DFT (r2SCAN) predicts that Se replacing P (Se_P) (9-fold site) in manganese ruthenium zinc phosphide Mn3Ru3ZnP4 (P-6m2, No. 187) (1 in 12) has a cell parameter a of 7.163 angstrom, a lattice constant c of 3.359 angstrom, an average nearest-neighbor distance at the 9-coordinate dopant site of 2.558 angstrom and a lattice volume change on a per-atom basis of 1.653 %.
DFT (r2SCAN) predicts that In2GaP2Sb (Imm2, No. 44) has a cell parameter a of 4.230 angstrom, a lattice constant b of 12.57 angstrom and a lattice constant c of 5.999 angstrom.
DFT (r2SCAN) predicts that Cd replacing Pd (Cd_Pd) (next to 7 Au, 3 Cu and 2 Pd) in Pd2Au2Cu intermetallic (C2/m, No. 12) (8.33% Cd) has a cell parameter a of 8.889 angstrom, a lattice constant b of 3.903 angstrom, a lattice constant c of 8.922 angstrom, an average nearest-neighbor distance at the 12-coordinate dopant site of 2.831 angstrom and a lattice volume change on a per-atom basis of 0.922 %.
DFT (r2SCAN) gives TaB (Cmcm) a cell parameter a of 3.278 angstrom, a lattice constant b of 8.690 angstrom and a lattice constant c of 3.153 angstrom. In experiments on TaB (Cmcm), a = 3.279, b = 8.67, c = 3.155 Å (polycrystal, X-ray diffraction, on the paper's own axes).
hybrid DFT (HSE06) gives Fe substituting for Pd in BaLa2PdO5 (P4/mbm) (1 in 4) a cell parameter a of 6.870 angstrom, a lattice constant c of 5.923 angstrom, an average nearest-neighbor distance at the 4-coordinate dopant site of 1.971 angstrom and a lattice volume change on a per-atom basis of 0.027 %.
DFT (r2SCAN) predicts that Se substituting for P (site 2 of 4) in In6GaP7 (P1) (1 in 14) has a cell parameter a of 5.890 angstrom, a lattice constant b of 7.229 angstrom, a lattice constant c of 9.322 angstrom, an average nearest-neighbor distance at the 4-coordinate dopant site of 2.699 angstrom and a lattice volume change on a per-atom basis of 2.282 %.
DFT (PBEsol) gives Bi replacing Sn (Bi_Sn) (site 1 of 3) in tin silicide Sn3Si5 (Pm, No. 6) (1 in 12) a cell parameter a of 5.858 angstrom, a lattice constant b of 4.160 angstrom, a lattice constant c of 8.232 angstrom, an average nearest-neighbor distance at the 4-coordinate dopant site of 2.744 angstrom and a lattice volume change on a per-atom basis of 0.599 %.
DFT (PBEsol) predicts that Co replacing Ni (Co_Ni) (next to 12 Ni) in Ni7Sn intermetallic (Fm-3m, No. 225) (1 in 28) has a cell parameter a of 7.158 angstrom, an average nearest-neighbor distance at the 12-coordinate dopant site of 2.521 angstrom and a lattice volume change on a per-atom basis of 0.023 %.
DFT (r2SCAN) gives Fe substituting for Cu in Mg2NiCu (Fm-3m) (1 in 8) a cell parameter a of 6.141 angstrom, an average nearest-neighbor distance at the 8-coordinate dopant site of 2.721 angstrom and a lattice volume change on a per-atom basis of 0.612 %.
DFT (r2SCAN) gives Ag replacing Mg (Ag_Mg) in Mg2ScPd2 intermetallic (P-3m1, No. 164) (1 in 12) a cell parameter a of 4.512 angstrom, a lattice constant c of 5.495 angstrom, an average nearest-neighbor distance at the 11-coordinate dopant site of 2.965 angstrom and a lattice volume change on a per-atom basis of -0.471 %.
r²SCAN+rVV10 predicts that WMoSTe3 (P3m1, No. 156) has a cell parameter a of 3.443 angstrom and a lattice constant c of 27.61 angstrom.
hybrid DFT (HSE06) gives CuAlSTe (Cc, No. 9) a cell parameter a of 8.050 angstrom, a lattice constant b of 8.050 angstrom, a lattice constant c of 6.814 angstrom, a density ρ of 4.579 g/cc, an average nearest-neighbor distance of 2.377 angstrom and a lattice angle β of the conventional cell of 124.7 °.
DFT (r2SCAN) gives the scandium gallium niobium oxide ScGaNb2O8 (P-1, No. 2) a cell parameter a of 4.724 angstrom, a lattice constant b of 5.640 angstrom, a lattice constant c of 10.05 angstrom, a density ρ of 5.314 g/cc, an average nearest-neighbor distance of 1.931 angstrom and a mean bond length at the Sc site for 6-fold coordination of 2.113 angstrom.
DFT (r2SCAN) predicts that V4Cr3 intermetallic (Cm, No. 8) has a cell parameter a of 9.247 angstrom, a lattice constant b of 2.895 angstrom, a lattice constant c of 6.509 angstrom, a density ρ of 6.923 g/cc, an average nearest-neighbor distance of 2.478 angstrom and a lattice angle β of the conventional cell of 97.98 °.
DFT (r2SCAN) predicts that Lu substituting for Mo in MoIr3 (P63/mmc) (1 in 6) has a cell parameter a of 5.527 angstrom, a lattice constant c of 4.419 angstrom, an average nearest-neighbor distance at the 12-coordinate dopant site of 2.799 angstrom and a lattice volume change on a per-atom basis of 1.599 %.
DFT (r2SCAN) gives Pb replacing Ag (Pb_Ag) in silver nickel telluride AgNiTe2 (R-3m, No. 166) (1 in 7) a cell parameter a of 3.840 angstrom, a lattice constant c of 20.91 angstrom, an average nearest-neighbor distance at the 6-coordinate dopant site of 3.105 angstrom and a lattice volume change on a per-atom basis of 2.615 %.
DFT (r2SCAN) gives N replacing S (N_S) (next to 1 Cu and 3 Ti) in copper titanium chromium sulfide Cu2Ti3CrS8 (R-3m, No. 166) (1 in 16) (remark: not the ground state) a cell parameter a of 6.959 angstrom, a lattice constant c of 17.13 angstrom, an average nearest-neighbor distance at the 4-coordinate dopant site of 2.002 angstrom and a lattice volume change on a per-atom basis of -2.981 %.
DFT (PBEsol) predicts that Cl substituting for O (6-fold site) in Na4NpO5 (I4/m) (1 in 15) has a cell parameter a of 7.587 angstrom, a lattice constant c of 4.802 angstrom, an average nearest-neighbor distance at the 6-coordinate dopant site of 2.606 angstrom and a lattice volume change on a per-atom basis of 6.306 %.
DFT (r2SCAN) gives A15 Ti3Ir (Pm-3n) a cell parameter a of 4.995 angstrom, a density ρ of 8.947 g/cc, an average nearest-neighbor distance of 2.571 angstrom and a mean bond length at the Ti site for 14-fold coordination of 2.903 angstrom. Measurements on it find a = 5.007 Å (Cr3Si type (A15)).
r²SCAN+D3(BJ) predicts that As replacing Te (As_Te) (site 2 of 3) in monoclinic TaTe2 (C2/m, No. 12) (1 in 18) (remark: doubtful: the cells may differ in a second way, such as a distortion that only some of them made, so their differences needn't come from the stated change) has a cell parameter a of 15.07 angstrom, a lattice constant b of 3.627 angstrom, a lattice constant c of 9.396 angstrom and a lattice volume change on a per-atom basis of 0.349 %.
DFT (r2SCAN) gives N replacing S (N_S) in a sheet of hafnium sulfide HfS2 (1 in 24) a cell parameter a of 3.622 angstrom, a thickness excluding van der Waals radii of 2.967 angstrom, an average nearest-neighbor distance at the 3-coordinate dopant site of 2.040 angstrom and a relative variation of the area per atom of -1.484 %.
DFT (PBEsol) predicts that a scandium atom occupying a samarium lattice site in Ag2SmSi2 (#69) (sublattice concentration 1/6) has a cell parameter a of 5.887 angstrom, a lattice constant b of 5.891 angstrom, a lattice constant c of 10.54 angstrom, an average nearest-neighbor distance at the 16-coordinate dopant site of 3.237 angstrom and a lattice volume change on a per-atom basis of -1.426 %.
DFT (r2SCAN) predicts that Cu2MnGeS4 (Pmn2_1, No. 31) has a cell parameter a of 7.570 angstrom, a lattice constant b of 6.468 angstrom and a lattice constant c of 6.216 angstrom. Experimentally, it has a = 7.616, b = 6.517, c = 6.238 Å (295 K, powder XRD, on the paper's own axes).
DFT (r2SCAN) predicts that Co replacing Cu (Co_Cu) in CuAl7 intermetallic (P4/mmm, No. 123) (1 in 4) has a cell parameter a of 3.948 angstrom, a lattice constant c of 7.758 angstrom, an average nearest-neighbor distance at the 12-coordinate dopant site of 2.693 angstrom and a lattice volume change on a per-atom basis of -1.124 %.
DFT (r2SCAN) gives the niobium iridium silicide Nb2IrSi2 (C2/m, No. 12) a cell parameter a of 10.04 angstrom, a lattice constant b of 3.790 angstrom and a lattice constant c of 9.168 angstrom.
hybrid DFT (HSE06) gives O replacing F (O_F) (site 1 of 3) in zinc indium fluoride ZnInF5 (C2/c, No. 15) (1 in 20) a cell parameter a of 8.784 angstrom, a lattice constant b of 6.520 angstrom, a lattice constant c of 7.392 angstrom, an average nearest-neighbor distance at the 3-coordinate dopant site of 2.072 angstrom and a lattice volume change on a per-atom basis of 0.563 %.
hybrid DFT (HSE06) gives the cadmium zinc sulfide Cd3ZnS4 (R3m, No. 160) a cell parameter a of 4.074 angstrom, a lattice constant c of 40.19 angstrom, a density ρ of 4.578 g/cc, an average nearest-neighbor distance of 2.470 angstrom and a minimum distance between any two atoms of 2.341 angstrom.
DFT (r2SCAN) predicts that Tl substituting for Hg in Cu2HgGeSe2Te2 (C2) (1 in 4) has a cell parameter a of 12.87 angstrom, a lattice constant b of 6.046 angstrom, a lattice constant c of 6.037 angstrom, an average nearest-neighbor distance at the 4-coordinate dopant site of 2.918 angstrom and a lattice volume change on a per-atom basis of 1.347 %.
DFT (r2SCAN) gives vanadium replacing Te in Ag2TeSe4 (Pbam, No. 55) (1 in 4) a cell parameter a of 5.576 angstrom, a lattice constant b of 15.08 angstrom, a lattice constant c of 4.010 angstrom, an average nearest-neighbor distance at the 6-coordinate dopant site of 2.607 angstrom and a lattice volume change on a per-atom basis of -3.981 %.
DFT (r2SCAN) predicts that Pb substituting for In in In6Ga2PtO8 (Fm-3m) (1 in 12) has a cell parameter a of 10.08 angstrom, an average nearest-neighbor distance at the 5-coordinate dopant site of 2.434 angstrom and a lattice volume change on a per-atom basis of 1.570 %.
DFT (r2SCAN) predicts that P substituting for Se in Cd3SeTe2 (Cc) (1 in 6) has a cell parameter a of 7.848 angstrom, a lattice constant b of 13.54 angstrom, a lattice constant c of 7.853 angstrom, an average nearest-neighbor distance at the 4-coordinate dopant site of 2.507 angstrom and a lattice volume change on a per-atom basis of -0.777 %.
hybrid DFT (HSE06) gives LaZrNO2 (Pnma, No. 62) a cell parameter a of 5.762 angstrom, a lattice constant b of 8.470 angstrom and a lattice constant c of 5.726 angstrom.